1. rock salt InN, +0.5% uniaxial strain along [111]: HISS average volume per atom 12.2 A^3/atom [measured: unstrained InN (P63mc): volume = 15.39 Å³/atom (diffraction)]
2. ZnMgTe$_{2}$ in P-4m2, +1.2% uniaxial strain along [001]: DFT-PBEsol average volume per atom 30.7 A^3/atom
3. Cs2ZrCl6 in P-3m1, +0.5% uniaxial strain along [1-100]: DFT-HSE06 average volume per atom 33.1 A^3/atom [measured: unstrained Cs2ZrCl6 (Fm-3m): volume = 31.31 Å³/atom (diffraction)]
4. Al$_{4}$CuCoTi$_{4}$ in Amm2: DFT-PBEsol average volume per atom 14.5 A^3/atom
5. LaSeCl in Pmmn: rVV10 average volume per atom 30.1 A^3/atom
6. NiRhCa$_{2}$Ge$_{2}$ in P-4m2: MS-B86bl (remark: doubtful: it relaxed to a cell whose proportions differ from the given one's by over 8%) average volume per atom 20.2 A^3/atom
7. V$_{2}$Ca$_{2}$O$_{7}$ in C2/m: DFT-PBEsol average volume per atom 14.6 A^3/atom
8. B19 AuTi, +1% biaxial strain in the (001) plane: EAM (force field) average volume per atom 18.1 A^3/atom [measured: unstrained AuTi (Pm-3m): volume = 17.23 Å³/atom (diffraction)]
9. Na$_{2}$CsAs in R3m: MS-B86bl average volume per atom 39.2 A^3/atom
10. P2Se in P21/m: PET-MAD-S 1.6+D3(BJ) (machine-learned potential) average volume per atom 20.9 A^3/atom
11. Ga$_{2}$Al$_{2}$P$_{3}$As in Fmm2: DFT-r2SCAN average volume per atom 21.0 A^3/atom
12. AuPt in P4/nmm: EAM (force field) average volume per atom 16.2 A^3/atom
13. SnAuAg$_{4}$ in C2: BEEF-vdW average volume per atom 19.5 A^3/atom
14. SrMg2La in P4/mmm: vdW-DF3-opt2 average volume per atom 32.7 A^3/atom
15. Lu2CuO4 in Cmce: DFT-HSE06 average volume per atom 11.8 A^3/atom
16. ω-Nb: GFN1-xTB (tight binding) average volume per atom 19.8 A^3/atom [measured: Nb (Im-3m): volume = 18.56 Å³/atom (diffraction)]
17. GeGaSbS in P3m1: rVV10 average volume per atom 26.6 A^3/atom
18. SnZnCa in P6$_{3}$mc, at 1 GPa: DFT-r2SCAN average volume per atom 23.2 A^3/atom [measured: SnZnCa (P63mc) at ambient pressure: volume = 23.86 Å³/atom (diffraction)]
19. K$_{6}$O$_{2}$S in P-31m, at 1.5 GPa: SCAN average volume per atom 28.2 A^3/atom
20. Al$_{2}$Zn$_{2}$Se$_{3}$Te$_{2}$ in P-3m1: r2SCAN+D3(BJ) average volume per atom 24.8 A^3/atom
21. SiO$_{2}$ in P2$_{1}$/c, -2.4% biaxial strain in the (001) plane: optPBE-vdW average volume per atom 13.5 A^3/atom [measured: unstrained SiO2 (P3221): volume = 13.03 Å³/atom (diffraction)]
22. MnHfSc$_{2}$ in P4/mmm: MACE-MPA-0 (machine-learned potential) average volume per atom 20.3 A^3/atom
23. PtScC$_{2}$ in P4/nmm: r2SCAN+rVV10 average volume per atom 12.3 A^3/atom
24. ZrNb3C3 in R3m, at 1.5 GPa: DFT-r2SCAN average volume per atom 12.9 A^3/atom
25. ZrTiTe4 in C2/m, +1.2% uniaxial strain along [100]: r2SCAN+D3(BJ) average volume per atom 29.2 A^3/atom
26. WVC in P-3m1: DFT-HSE06 average volume per atom 11.5 A^3/atom
27. AlInCl$_{6}$ in C2, +0.5% biaxial strain in the (001) plane: HSE06+D3 average volume per atom 25.6 A^3/atom
28. NaCl-type ScP: DFT-r2SCAN average volume per atom 18.8 A^3/atom [measured: volume = 18.74 Å³/atom (diffraction)]
29. Ru$_{2}$WTi$_{3}$ in P4/mmm: r2SCAN+SOC average volume per atom 14.9 A^3/atom
30. rock-salt GaN in Fm-3m, -1% uniaxial strain along [001]: GFN1-xTB (tight binding) average volume per atom 10.9 A^3/atom [measured: unstrained GaN (P63mc): volume = 11.52 Å³/atom (diffraction)]
31. Hg$_{2}$STe in I-42d: DFT (LDA) average volume per atom 27.8 A^3/atom
32. BiGaCo$_{2}$O$_{6}$ in R3: DFT-PBEsol (remark: not the ground state) average volume per atom 10.5 A^3/atom